Computed values

Formula & Space group & Case & Theory & Result & observed \\
\hline
C5H3NCl4 & P1 & no spin & r2SCAN+D4 & volume per atom 16.2 Å^3/atom & - \\
orthorhombic ZnMgSrN2 & Pnma & - & HSEsol & E_f -0.53 eV atom⁻¹ & - \\
orthorhombic AgRbI2 & Cmcm & - & r2SCAN & magnetic moment 0.00 μ_B/atom & - \\
monoclinic Rh2MoNa3As3 & P21/m & - & r2SCAN & mass density 5.68 g/cm^3; energy of cohesion 3.68 eV atom⁻¹; DOS at the Fermi level 0.295 per eV per atom & - \\
orthorhombic TaCsTe3 & Pna21 & - & PBE & mass density 6.07 g/cm^3; decomposition energy (negative if stable) -51 meV per atom; energy of cohesion 3.84 eV atom⁻¹; DOS at the Fermi level 0.268 per eV per atom & - \\
monoclinic Ni3Na6O10 & C2/m & - & r2SCAN & E_f -1.21 eV atom⁻¹ & - \\
rhombohedral GaTlO2 & R32 & - & HSE06 & E_f -1.43 eV atom⁻¹ & - \\
tetragonal CrNaN2 & I-42d & - & r2SCAN & E_f -0.50 eV atom⁻¹ & - \\
Ni2CuAl & Fm-3m & - & r2SCAN & E_f -0.36 eV atom⁻¹ & Ni2CuAl (alloy, Pm-3m): formation enthalpy -155.6 kJ/mol (high-temperature direct reaction calorimetry) \\
orthorhombic PdMgAs & Pnma & - & r2SCAN & mass density 6.62 g/cm^3; decomposition energy (negative if stable) 57 meV per atom; energy of cohesion 3.47 eV atom⁻¹; DOS at the Fermi level 0.38 per eV per atom & - \\
MgZnSeS & I212121 & - & r2SCANh & calculated minimum direct band gap 3.43 eV; mass density 3.67 g/cm^3; decomposition energy (negative if stable) 47 meV per atom & - \\
orthorhombic GaCu2SiPS3 & Pmn21 & - & r2SCAN & decomposition energy (negative if stable) 53 meV per atom & - \\